Simulation summary

MEAM (force field) run on tetragonal Mn3FeNi2 intermetallic (P4/mmm), -3% (110) biaxial strain (remark: without LO-TO splitting) finished: maximum zone-center phonon frequency (no LO-TO splitting) = 346 cm-1
PBEsol run on orthorhombic ruthenium diboride (RuB2) (Pmmn), +0.5% (100) biaxial strain (remark: without LO-TO splitting) finished: maximum zone-center phonon frequency (no LO-TO splitting) = 832 cm-1
HSE06 run on Mg3VO4 (P2/c), -2.4% biaxial strain in the (100) plane (remark: without LO-TO splitting) finished: maximum zone-center phonon frequency (no LO-TO splitting) = 624 cm-1
MACE-MPA-0+D3(BJ) (machine-learned potential) run on trigonal scandium oxysulphide (Sc2O2S) (P-3m1) (remark: without LO-TO splitting) finished: maximum zone-center phonon frequency (no LO-TO splitting) = 455 cm-1
r2SCAN+D3(BJ) run on HfNbSe4 (P2/m) (remark: without LO-TO splitting) finished: maximum zone-center phonon frequency (no LO-TO splitting) = 273 cm-1
PBEsol run on vacancy-ordered double perovskite cesium hexachlorotellurate(IV) (Fm-3m) (remark: without LO-TO splitting) finished: maximum zone-center phonon frequency (no LO-TO splitting) = 279 cm-1 [experiment: highest zone-centre phonon 289 cm⁻¹ (single crystal, Raman)]
LDA run on trigonal As1 P1 (P-3m1), at 6 GPa (remark: without LO-TO splitting) finished: maximum zone-center phonon frequency (no LO-TO splitting) = 426 cm-1
MACE-MPA-0 (machine-learned potential) run on tetragonal Ag4 O1 Se1 (P4mm) (remark: without LO-TO splitting) finished: maximum zone-center phonon frequency (no LO-TO splitting) = 388 cm-1
PBEsol run on hexagonal NaAgF2 (sodium silver fluoride) (P63/mmc) (remark: without LO-TO splitting) finished: maximum zone-center phonon frequency (no LO-TO splitting) = 385 cm-1
optPBE-vdW run on hexagonal SrCdSi (strontium cadmium silicide) (P63/mmc) (remark: without LO-TO splitting) finished: maximum zone-center phonon frequency (no LO-TO splitting) = 262 cm-1
HSE06 run on trigonal SrMgAu2Ga2 intermetallic (P-3m1) (remark: without LO-TO splitting) finished: maximum zone-center phonon frequency (no LO-TO splitting) = 222 cm-1
PET-MAD-S 1.6+D3(BJ) (machine-learned potential) run on cubic CsRbKP (cesium rubidium potassium phosphide) (F-43m) (remark: without LO-TO splitting) finished: maximum zone-center phonon frequency (no LO-TO splitting) = 129 cm-1